Simulation summary

Mn2CoAl (space group F-43m) was studied in r²SCAN, where its shear modulus G equals 93 GPa and its elastic modulus (E) equals 215 GPa. KNi4P3 (space group P4/mmm) was studied in r²SCAN, where its shear modulus G equals 33 GPa and its elastic modulus (E) equals 86 GPa. In4Al4SbAs7 (space group P2221) was studied in r2SCAN+rVV10, where its shear modulus G equals 35 GPa and its elastic modulus (E) equals 88 GPa. La4CrHfRu2O12 (space group P2_1/c) was studied in r²SCAN, where its shear modulus G equals 62 GPa and its elastic modulus (E) equals 168 GPa. SrPt5Ge2 (space group Immm) was studied in r²SCAN, where its shear modulus G equals 63 GPa and its elastic modulus (E) equals 167 GPa. Within r²SCAN, Ta2FeOsAl2 (space group Cmcm) is found to have a shear modulus G of 112 GPa and an elastic modulus (E) of 285 GPa. Sc2Fe2RuAl (space group C2/m) was studied in r²SCAN, where its shear modulus G equals 62 GPa and its elastic modulus (E) equals 159 GPa. TiGe2O6 (space group P4_2/mnm) was studied in r²SCAN, where its shear modulus G equals 137 GPa and its elastic modulus (E) equals 347 GPa. Hf11N15 (space group C2/m) was studied in r²SCAN, where its shear modulus G equals 118 GPa and its elastic modulus (E) equals 296 GPa. Within r²SCAN, ordered Ta7Te3.5Se9.5 (space group R3) is found to have a shear modulus G of 37 GPa and an elastic modulus (E) of 90 GPa. Cs2ZrTi3O9 (space group P6_3/m) was studied in r²SCAN, where its shear modulus G equals 26 GPa and its elastic modulus (E) equals 68 GPa. Within r²SCAN, Th2CuGa2Si3 (space group P3m1) is found to have a shear modulus G of 51 GPa and an elastic modulus (E) of 131 GPa. Within r²SCAN, CdNiTi2O7 (space group Cmcm) is found to have a shear modulus G of 110 GPa and an elastic modulus (E) of 283 GPa. Within r²SCAN, ZrO2 (space group P21/m) is found to have a shear modulus G of 77 GPa and an elastic modulus (E) of 200 GPa. When ZrO2 (monoclinic, P21/c) is measured, the shear modulus is 97 GPa (polycrystal, extrapolated to zero porosity). When ZrO2 (phase not stated) is measured, the Young's modulus is 190 GPa (298 K). Within r²SCAN, V4P3S (space group P6_3/mmc) is found to have a shear modulus G of 110 GPa and an elastic modulus (E) of 251 GPa. Within r2SCAN+rVV10, Zr2FeNiSb2 (space group I-42d) is found to have a shear modulus G of 83 GPa and an elastic modulus (E) of 210 GPa. Within r²SCAN, ordered Ta0.5Nb0.5C (space group R-3m) is found to have a shear modulus G of 224 GPa and an elastic modulus (E) of 546 GPa. Within r2SCAN+U, Ca11AgCo8Ge12O48 (space group C2) is found to have a shear modulus G of 67 GPa and an elastic modulus (E) of 172 GPa. Within r2SCAN+rVV10, Ba3Zr2S7 (space group C2/m) is found to have a shear modulus G of 24 GPa and an elastic modulus (E) of 62 GPa. In experiments on Ba3Zr2S7 (P42/mnm), the Young's modulus is 69 GPa (nanoindentation of a single crystal). HfGeTe (space group P4/nmm) was studied in r2SCAN+rVV10, where its shear modulus G equals 65 GPa and its elastic modulus (E) equals 160 GPa. Within r²SCAN, MoSn15Ge31Si16As (space group P1) is found to have a shear modulus G of 46 GPa and an elastic modulus (E) of 113 GPa. Within r²SCAN, Sc4Zr11GeS30 (space group C2/m) is found to have a shear modulus G of 21 GPa and an elastic modulus (E) of 53 GPa. K4GaNbN4 (space group Pban) was studied in GGA-PBEsol, where its shear modulus G equals 19 GPa and its elastic modulus (E) equals 50 GPa. ordered InSe0.5S0.5 (space group R3m) was studied in r2SCAN+rVV10, where its shear modulus G equals 16 GPa and its elastic modulus (E) equals 41 GPa. Within r2SCAN+rVV10, Mg8SbP3N12 (space group Cm) is found to have a shear modulus G of 80 GPa and an elastic modulus (E) of 204 GPa. Within r²SCAN, InZr3S6 (space group P-31m) is found to have a shear modulus G of 17 GPa and an elastic modulus (E) of 43 GPa. Within r²SCAN, NiPtSi2 (space group Pmc2_1) is found to have a shear modulus G of 93 GPa and an elastic modulus (E) of 238 GPa. Li2W2O7 (space group P2_1/c) was studied in r²SCAN, where its shear modulus G equals 30 GPa and its elastic modulus (E) equals 74 GPa. RbLiO (space group P4/nmm) was studied in r2SCAN+rVV10, where its shear modulus G equals 24 GPa and its elastic modulus (E) equals 57 GPa. Within r²SCAN, Sc2Ti6N7 (space group Fm-3m) is found to have a shear modulus G of 168 GPa and an elastic modulus (E) of 408 GPa. LuGe (space group P-62m) was studied in r²SCAN, where its shear modulus G equals 49 GPa and its elastic modulus (E) equals 121 GPa. Within r²SCAN, TaNiB2 (space group Pnma) is found to have a shear modulus G of 197 GPa and an elastic modulus (E) of 486 GPa.